DFT-PBE run on Sc3InN4 (space group C2/m, monoclinic) finished: length of lattice vector a = 10.68 Å, b-axis length = 3.239 Å, c = 5.592 Å, density = 5.326 g cm⁻³, average distance from each atom to its closest neighbor = 2.244 Å, β (conventional cell) = 99.74 degrees
RPBE run on Si3Ge5 (space group Cm, monoclinic) (remark: doubtful: it includes the strain energy of another functional's geometry) finished: ΔHf = 0.04 eV/atom
DFT-PBE run on CdZn6Se2Te5 (space group R3m, rhombohedral) finished: cell volume per atom = 28.7 Å3/atom
HSE06+D3(BJ)-ATM run on TlCuAl2O4 (space group P-6m2) finished: net magnetization = 0.01 μ_B/atom
RPBE run on ZrTiSeS3O2, isolated sheet (remark: doubtful) finished: E_vac − E_CBM = 4.46 eV
DFT-PBE run on Sr2TiNbO6 (space group P4/mmm, tetragonal) finished: DOS near EF (about ±0.2 eV) = 0.198 states/eV per atom
PET-MAD-S 1.6 (machine-learned potential) run on Cd4Mg3SeTe6 (space group R3m) (remark: without LO-TO splitting) finished: highest phonon wavenumber at q = 0 (without LO–TO splitting) = 287 cm^-1
SCAN run on Ti4IrCu3 (space group P4/mmm, tetragonal) finished: computed VBM–CBM gap = 0.00 eV
MACE-MPA-0 (machine-learned potential) run on RbMn2AsSe (space group I-4m2) (remark: not the ground state) finished: lowest zone-center optical phonon frequency (negative if imaginary) = 16.67 cm^-1
DFT-PBE run on Cu2FeSnSe4 (space group Fmm2, orthorhombic), -2.4% biaxial strain in the (100) plane, other dimensions held finished: net magnetization = 0.00 μ_B/atom
DFT (LDA) run on WMoSTe3 (space group P3m1, trigonal), +2% uniaxial strain along [11-20], other dimensions held (remark: doubtful: the gap is so narrow that the bands may be inverted) finished: hole eff. mass (directional harmonic avg.) = 0.990 mₑ
DFT (LDA) run on WAsBr (space group P-6m2, hexagonal), at 3 GPa finished: DOS near EF (about ±0.2 eV) = 0.728 states/eV per atom
MACE-MPA-0 (machine-learned potential) run on Pb2ZrSnO6 (space group P4/mmm, tetragonal) finished: lowest zone-center optical phonon frequency (negative if imaginary) = -151.4 cm^-1
DFT-PBEsol run on thiogallate-type CdAl2S4 (remark: without LO-TO splitting) finished: highest phonon wavenumber at q = 0 (without LO–TO splitting) = 445 cm^-1 [measured: highest zone-centre phonon = 447 cm⁻¹ (at room temperature, by Raman scattering, on a single crystal)]
PET-MAD-S 1.6 (machine-learned potential) run on Pt4GeSn (space group P-6m2, hexagonal) finished: ΔHf = -0.29 eV/atom
MACE-MPA-0 (machine-learned potential) run on W2MoO9 (space group Cmmm, orthorhombic), +0.8% biaxial strain in the (100) plane finished: E_strained − E_unstrained = 2.571 meV per atom, direction-averaged in-plane stress σip (positive for tension) = 3.248 GPa
RPBE run on ZrTiH2 (space group Pmmm, orthorhombic), +2% uniaxial strain along [010] finished: DOS near EF (about ±0.2 eV) = 0.616 states/eV per atom, mean Fermi velocity ⟨vF⟩ = 2.719 10⁵ m/s, E_strained − E_unstrained = 1.832 meV per atom, uniaxial tensile stress (negative in compression) = 2.253 GPa
DFT-PBE run on Sr2ZrSnO6 (space group P4/mmm, tetragonal) finished: computed VBM–CBM gap = 2.41 eV
PBE+D3(BJ) run on CdI2-type MgBr2 (space group P-3m1), -0.5% biaxial strain in the (0001) plane finished: cell volume per atom = 26.1 Å3/atom
revPBE run on CsCl-type NiAl finished: ΔHf = -0.64 eV/atom [measured: formation enthalpy = -28.3 kcal/mol (CsCl type, 298 K)]
MACE-MPA-0 (machine-learned potential) run on Zr2SiN4 (space group Fd-3m, cubic) finished: isotropic aggregate VP = 8.539 km/s, speed of sound (shear waves, polycrystal) = 4.695 km/s, elastic-constant Debye temperature TD = 682.6 K
PET-OMAD-S (machine-learned potential) run on GaAlBN3 (space group P3m1, trigonal) finished: incompressibility = 221 GPa
PW91 run on CrBr3, isolated sheet finished: maximum local spin moment = 2.777 Bohr magnetons
DFT-PBE run on TiCO4 (space group P63mc, hexagonal) (remark: doubtful: it includes the strain energy of another functional's geometry) finished: ΔHf = -1.96 eV/atom
DFT-PBE run on In2AuSb3 (space group Imm2) finished: cell volume per atom = 34.7 Å3/atom
PET-OMAD-S (machine-learned potential) run on tetragonal perovskite BaTiO3, +2.4% biaxial strain in the (100) plane, other dimensions held finished: E_strained − E_unstrained = 11.77 meV per atom, direction-averaged in-plane stress σip (positive for tension) = 5.761 GPa
PET-OMat-S (machine-learned potential) run on Pb3Ge2Se5 (space group R-3m, rhombohedral), at 1 GPa finished: cell volume per atom = 26.5 Å3/atom
DFT (r2SCAN) run on wurtzite GaSb (space group P63mc) finished: lowest zone-center optical phonon frequency (negative if imaginary) = 40.42 cm^-1
DFT-PBEsol run on SbAl2P3 (space group P3m1) finished: DOS near EF (about ±0.2 eV) = 0.292 states/eV per atom
r²SCAN+D3(BJ)-ATM run on smithsonite (ZnCO3) finished: cell volume per atom = 9.3 Å3/atom [measured: volume = 9.39 Å³/atom (diffraction)]
DFT-PBEsol run on Ru3Ir2Co (space group P-3m1, trigonal), -0.75% uniaxial strain along [0001] finished: length of lattice vector a = 2.664 Å, c = 12.80 Å, density = 15.75 g cm⁻³, average distance from each atom to its closest neighbor = 2.602 Å, smallest first-neighbour distance of cobalt = 2.540 Å, longest Co–X distance (X = first-shell neighbor) = 2.664 Å
DFT-PBEsol run on TiSiN2O (space group Cc, monoclinic), +1.2% biaxial strain in the (001) plane finished: longest Si–X distance (X = first-shell neighbor) = 1.747 Å, strain component in the direction normal to (001) = -1.056 %